compound  symmetry  experiment  functional  result
Ag<sub>2</sub>GeP<sub>2</sub>  I-42d  -  hybrid DFT (HSE06)  calculated energy band gap 0.2 eV
CdGa<sub>2</sub>O<sub>4</sub> spinel  -  band gap 3.5 eV (powder, diffuse reflectance)  hybrid DFT (HSE06)  calculated E<sub>g</sub> (direct) 3.50 eV; calculated E<sub>g</sub> (with SOC) 3.40 eV
C<sub>18</sub>H<sub>24</sub>N<sub>2</sub>O<sub>4</sub>Pd  P-1  -  r²SCAN+rVV10 shifted to the HSE06 gap  direct optical absorption onset E<sub>onset</sub> at 1 μm⁻¹ 4.97 eV; calculated energy difference ΔE (absorption onset minus band gap) 0.78 eV; direct optical absorption onset E<sub>onset</sub> at 10 μm⁻¹ 5.10 eV; linear absorption coefficient (direct transitions, 589 nm) 0.00 per μm; ideal solar cell efficiency η (thickness L = 0.5 μm, direct absorption) 0.0 %
CaSnTe<sub>2</sub>  P4/mmm  -  r²SCAN+rVV10  electron effective mass m* 0.16 m₀
Na3Ag3ZnF8  R-3m  -  r²SCAN+SOC  VB spin splitting 0.00 meV; spin-splitting coefficient α<sub>VB</sub> 0.00 eV Å; CB spin splitting 0.00 meV; conduction band spin splitting parameter α<sub>c</sub> 0.00 eV Å
GaGeBr5  Cc  -  r²SCAN+rVV10  effective electron mass m*<sub>e</sub> (∥ [10−1]) 0.40 m₀; effective electron mass in the b direction 2.0 m₀; electron effective mass along a direction 7° from [101] 4.4 m₀
Ba<sub>2</sub>Sn<sub>7</sub>  R-3m  -  DFT (r2SCAN)  average Bader charge of Ba 1.24 e; average Bader charge of Sn -0.35 e
Rb<sub>2</sub>CoPt<sub>2</sub>Se<sub>4</sub>  C2/m  -  r²SCAN+rVV10  n-type DOS effective mass 3.2 m₀; effective DOS N<sub>c</sub> (T = 300 K) 1.4e+20 cm^-3; energy offset of the next same-spin conduction band 0.17 eV; valence-band hole effective mass 12 m₀; DOS effective mass m*<sub>DOS</sub> (holes) 10 m₀; VB effective density of states at 300 K 8.4e+20 cm^-3
Li<sub>7</sub>CmO<sub>6</sub>  P1  -  hybrid DFT (HSE06)  calculated energy band gap 1.3 eV
VNi<sub>5</sub>Zn<sub>4</sub>  P4/mmm  -  DFT (r2SCAN)  average Bader charge of V 0.90 e; average Bader charge of Ni -0.35 e; average Bader charge of Zn 0.22 e
Tl<sub>2</sub>CoNp<sub>3</sub>O<sub>12</sub>  P-1  -  r²SCAN+U  electron occupation of the 6d subshell per neptunium atom 1.7; occupied Np 6d band centre relative to the VBM -3.59 eV; electron occupation of the 5f subshell per neptunium atom 3.6; occupied Np 5f band centre relative to the VBM -1.80 eV; electron occupation of the 2p subshell per oxygen atom 4.5; occupied O 2p band centre relative to the VBM -2.47 eV
Ce3MnGaS7  P63  -  r²SCAN shifted to the HSE06 gap  RI (long-wavelength limit) 2.38; optical dielectric constant 5.69; n at 589 nm 2.48; birefringence Δn at long wavelengths 0.009; refractive-index anisotropy at 589 nm 0.011; Abbe number (ν<sub>d</sub>) 18
Mg<sub>4</sub>NiCu<sub>3</sub>  P4/mmm  -  DFT (r2SCAN)  ε″ (interband, 3 eV) 6.0; ε″ (interband, 5 eV) 3.7
SrFeO3  P21/m  SrFeO3 (Pm-3m): band gap 0.0 eV (film, ellipsometry)  hybrid DFT (HSE06)  calculated energy band gap 1.5 eV
Y<sub>2</sub>RhSbO<sub>7</sub>  Imma  -  DFT (r2SCAN)  incompressibility 196 GPa
NiPd6Pt2  C2/m  -  DFT (r2SCAN)  ρ × λ (worst axis) 10.5 ×10⁻¹⁶ Ω m²; current spin polarisation P 19 %
YPtGa<sub>3</sub>  I4mm  -  DFT (r2SCAN)  average Bader charge of Y 1.76 e; average Bader charge of Pt -1.64 e; average Bader charge of Ga -0.04 e
Dy<sub>3</sub>Tl<sub>5</sub>  Cmcm  -  DFT (r2SCAN)  formation energy from the elements -0.4 eV per atom
BaAlCr2O8  P1  -  r²SCAN+U  principal component of the electric field gradient at the barium site -8.24 ×10²¹ V/m²; EFG asymmetry parameter η at the Ba site 0.10; magnitude of the Ba quadrupole coupling constant 47.0 MHz; highest nuclear quadrupole resonance frequency of barium 23.5 MHz; principal component of the electric field gradient at the aluminum site -0.093 ×10²¹ V/m²; EFG asymmetry parameter η at the Al site 0.50
Sc2Zr4Al3N3  C2/c  -  DFT (r2SCAN)  electron occupation of the 2p subshell per nitrogen atom 4.1; band center ε_2p − E<sub>F</sub> of occupied N states -4.90 eV
Au<sub>8</sub>Al  I4/mmm  -  DFT (r2SCAN)  formation energy from the elements -0.1 eV per atom
Ag<sub>2</sub>Al  P-62m  -  DFT (r2SCAN)  shortest Ag–Al distance 2.71 Å
KTlNbCl<sub>6</sub>  P-31c  -  r²SCAN+rVV10 shifted to the HSE06 gap  calculated energy difference ΔE (absorption onset minus band gap) 0.10 eV; direct optical absorption onset E<sub>onset</sub> at 10 μm⁻¹ 1.65 eV; linear absorption coefficient (direct transitions, 589 nm) 0.022 per μm; ideal solar cell efficiency η (thickness L = 0.5 μm, direct absorption) 12.8 %
LaZrCo  P4/nmm  -  DFT (r2SCAN)  magnitude of the Zr quadrupole coupling constant 24.1 MHz; highest nuclear quadrupole resonance frequency of zirconium 7.24 MHz; principal component of the electric field gradient at the cobalt site 4.17 ×10²¹ V/m²; EFG asymmetry parameter η at the Co site 0.00; magnitude of the Co quadrupole coupling constant 42.4 MHz; highest nuclear quadrupole resonance frequency of cobalt 9.08 MHz